First-principles data

orthorhombic potassium calcium iodide (Cmcm, #63) was studied in PBEsol, where its formation energy equals -1.76 eV per atom.
Within PBE0-1/3, LaScTa2O8 (C2) (on the lattice of LaLuTa2O8) is found to have a computed band gap of 6.94 eV.
Within r²SCAN, tetragonal VAu4 intermetallic (I4/mmm, #139) (under biaxial strain of +3% in the (001) plane) is found to have a lattice constant a of 2.938 Å, a lattice constant c of 19.53 Å, a density of 16.52 g/cm³, a mean distance to the nearest neighbour of 2.808 Å, a shortest distance from Au to its first shell of neighbours of 2.739 Å and a longest distance from Au to its first shell of neighbours of 2.939 Å.
rhombohedral KZn2BO3Cl2 (R32, #155) (under biaxial strain of +0.75% in the (0001) plane) was studied in HSE06, where its computed band gap equals 5.54 eV. As measured, unstrained KZn2BO3Cl2 (R32) has an optical gap of 6.42 eV (UV absorption edge).